First-principles data

We ran r²SCAN on tetragonal gold antimonide Au2Sb (P4/nmm, tetragonal) and found that its calculated band-gap energy is 0.00 eV.

We ran PBE0@PBE on tetragonal yttrium aluminum nitride Y2AlN3 (I4/mmm, tetragonal) and found that its calculated direct gap Eg,dir is 2.439 eV.

When KCuVN2 (P-4m2) (+2% uniaxial strain along [110]) is calculated with r²SCAN, the magnetic moment per atom is 0.20 μB/atom.

We ran PET-MAD-S 1.6 (machine-learned potential) on niggliite (PtSn) (-1% uniaxial strain parallel to [0001]) and found that its cell volume per atom is 20.2 Å3/atom. When unstrained PtSn (P63/mmc) is measured, the volume is 19.81 Å³/atom (diffraction).

We ran HSE on orthorhombic CuAgCr2Ti2S8 (Imm2, orthorhombic) and found that its calculated band-gap energy is 0.42 eV.

When trigonal Si2GeSn (P3m1, trigonal) (+1.5% (0001) biaxial strain) is calculated with PET-OMAD-S (machine-learned potential), the lowest zone-center optical phonon frequency (negative if imaginary) is 60.99 cm-1.

We ran DFT-LDA on rutile VO2 and found that its lattice constant a is 4.534 Å, its c is 2.722 Å, its density is 4.921 g cm⁻³ and its nearest-neighbor distance averaged over all atoms is 1.884 Å. Experimentally, it has a = 4.555, c = 2.851 Å (rutile, metallic phase, above transition temperature) and a density of 4.67 g/cm³ (rutile).

When tetragonal Ba2SbNbO6 (P4/mmm, tetragonal) is calculated with GGA-PBE, the lattice constant a is 4.248 Å, the c is 8.580 Å, the density is 6.277 g cm⁻³ and the nearest-neighbor distance averaged over all atoms is 2.249 Å.